* tetragonal ZrNb2Mo (P4/mmm): PET-OMat-S (machine-learned potential) lowest Γ-point phonon frequency excluding acoustic modes (imaginary reported as negative) 105.4 cm-1
* rhombohedral NaAu2AlF6 (R-3): PBEsol lowest Γ-point phonon frequency excluding acoustic modes (imaginary reported as negative) -41.75 cm-1
* orthorhombic La2AuNi2 (Immm): PBEsol+DMFT largest paramagnetic-state d-shell local moment at long times 0.073 μ_B, largest unscreened (instantaneous) d-shell local moment 1.007 μ_B, quasiparticle mass renormalization 1.198
* NaBrF2 (P63/mmc): PBEsol directionally averaged hole effective mass (harmonic mean) 1.293 mₑ
* CdZn3Se2Te2 (Pm), -2.4% biaxial strain in the (010) plane: Stillinger-Weber (force field) lowest Γ-point phonon frequency excluding acoustic modes (imaginary reported as negative) 71.12 cm-1
* trigonal Al3PAs2 (P3m1), uniaxial strain ε = +2% along [1-100]: r2SCAN-L V/N 22.2 Å^3/atom
* tetragonal CaIrCuSi2 (I-4m2): PBEsol calculated energy band gap 0.00 eV
* monoclinic Zn2Cd2Se3Te (Pm): HSE06 calculated energy band gap 1.12 eV
* tetragonal V3Cu2 (I4/mmm), at 3 GPa: PET-MAD-S 1.6 (machine-learned potential) (remark: without LO-TO splitting) highest phonon wavenumber at q = 0 (without LO–TO splitting) 325 cm-1
* 2H-SnS2 (P-3m1), -0.8% (10-10) biaxial strain: LDA (remark: without LO-TO splitting) highest phonon wavenumber at q = 0 (without LO–TO splitting) 339 cm-1 [lab value: unstrained SnS2 (P-3m1): highest zone-centre phonon 339 cm⁻¹ (single crystal, room-temperature far-infrared reflectivity)]
* ThNBr (P4/nmm): LDA (remark: doubtful: it relaxed to a cell whose proportions differ from the given one's by over 8%) calculated energy band gap 2.25 eV
* orthorhombic Sn3MgO4 (Amm2), under +3% shear between [010] and [100]: rVV10 calculated Eg^dir 2.003 eV
* tetragonal CaAuNiGe2 (I-4m2): PET-OMat-S (machine-learned potential) E_form -0.43 eV per atom
* tetragonal RbNaMg2P2 (P4mm): PBEsol effective mass of electrons 0.19 mₑ
* BeZn4SeTe4 (Imm2), +1.5% biaxial strain in the (100) plane, other dimensions held: PBEsol (remark: without LO-TO splitting) highest phonon wavenumber at q = 0 (without LO–TO splitting) 454 cm-1
* trigonal La2Pd3NiAl2 (P3m1): r2SCAN+rVV10 calculated energy band gap 0.00 eV
* ZrAu2In (Pmmm): r2SCAN V/N 19.8 Å^3/atom [lab value: ZrAu2In (Fm-3m): volume 19.05 Å³/atom (diffraction)]
* Cu3AsS4 (Pmn21): r2SCAN V/N 18.1 Å^3/atom [lab value: volume 18.46 Å³/atom (diffraction)]
* tetragonal SiS2 (I-42d), -0.8% biaxial strain in the (110) plane: SOGGA11 strain energy Es 0.772 meV atom⁻¹, mean in-plane normal stress in the tension-positive convention -0.394 GPa
* Ti2MoC2Si (P3m1): HSE06 V/N 11.7 Å^3/atom
* tetragonal Ag2ZnSiS4 (I-4): r2SCANh V/N 20.8 Å^3/atom
* monoclinic MgCu2SiO3Se (Cm): PBEsol+U (remark: doubtful) directionally averaged hole effective mass (harmonic mean) 1.309 mₑ
* In3GaSe4 (R3m), +1.5% biaxial strain in the (0001) plane: rVV10 lowest Γ-point phonon frequency excluding acoustic modes (imaginary reported as negative) 19.34 cm-1
* hexagonal Ag2CoSn (P6_3/mmc), fixed Mg2CoSn cell: r2SCAN (remark: doubtful; without LO-TO splitting) highest phonon wavenumber at q = 0 (without LO–TO splitting) 219 cm-1
* Hg4SSeTe2 (P-42m): PBEsol (remark: without LO-TO splitting) highest phonon wavenumber at q = 0 (without LO–TO splitting) 225 cm-1
* MgPd5 (Cmmm), at 3 GPa: EAM (force field) lowest Γ-point phonon frequency excluding acoustic modes (imaginary reported as negative) 112.8 cm-1
* In5GaAs6 (P-4m2): PET-MAD-S 1.6 (machine-learned potential) E_form -0.38 eV per atom
* tetragonal Fe2PtPd (P4/mmm), +0.8% (001) biaxial strain: SevenNet-l3i5 (machine-learned potential) lowest Γ-point phonon frequency excluding acoustic modes (imaginary reported as negative) -75.56 cm-1
* hexagonal TiRhSn (P6_3/mmc), fixed TiRhGe cell: PBEsol+SOC near-Fermi-level density of states (DOS, window half-width ≈ 0.2 eV) 0.614 states/eV per atom
* rhombohedral AlSe (R-3m): rev-vdW-DF2 lowest Γ-point phonon frequency excluding acoustic modes (imaginary reported as negative) 62.88 cm-1, average lattice thermal conductivity at room temperature 14.87 W m⁻¹ K⁻¹, in-plane (⊥ c) lattice thermal conductivity at room temperature 21.32 W m⁻¹ K⁻¹, c-axis lattice thermal conductivity at room temperature 1.984 W m⁻¹ K⁻¹, isotopically pure lattice thermal conductivity κ_pure at room temperature, averaged over x, y and z 16.07 W m⁻¹ K⁻¹
* cubic LiTiPdTl (F-43m): r2SCAN effective mass of electrons 1.70 mₑ
* trigonal KSnAs (P3m1): r2SCAN (remark: without LO-TO splitting) highest phonon wavenumber at q = 0 (without LO–TO splitting) 215 cm-1